crystal & symmetry & system & functional & remark & result & experimental value \\
\hline
rhombohedral lanthanum ferrite & R-3c & under an applied pressure of 7.5 GPa & HSE06 hybrid DFT & - & maximum local spin moment 4.160 μ_B & LaFeO3 (orthorhombic perovskite, Pnma) at ambient pressure: ordered moment 4.4 μB (for Fe, neutron diffraction) \\
MoSr2H2 & Fmmm & - & r2SCAN meta-GGA & doubtful: two programs disagree under PBEsol & maximum local spin moment 4.221 μ_B & - \\
ruthenium(III) bromide (RuBr3) & C2/m & - & r2SCAN+SOC & - & maximum local spin moment 0.790 μ_B; largest orbital moment magnitude on any atom 0.176 μ_B & RuBr3 (BiI3-type honeycomb, R-3): ordered moment 0.74 μB (for Ru, 3 K, neutron powder diffraction) \\
Ni2TiSi2 & P4/mbm & at the lattice parameters of MoNi2Si2 & LAK & doubtful & maximum local spin moment 0.218 μ_B & - \\
SnNiF6 & R-3 & uniaxially strained by -2% along [0001] & DD-r2SCANH & - & maximum local spin moment 1.860 μ_B & - \\
BaSrCrTaO6 & F-43m & at 4 GPa & HSE06 hybrid DFT & not the ground state & maximum local spin moment 2.559 μ_B & - \\
OsLiF6 & R-3 & - & DFT (PBEsol) & - & maximum local spin moment 1.585 μ_B & - \\
L12 Pd3V & - & biaxial ε_∥ = +2.4%, (111) plane & r2SCAN meta-GGA & not the ground state & maximum local spin moment 1.887 μ_B; E(ε) − E(0) 17.33 meV per atom; mean in-plane stress σ_∥ (positive = tensile) 7.226 GPa & - \\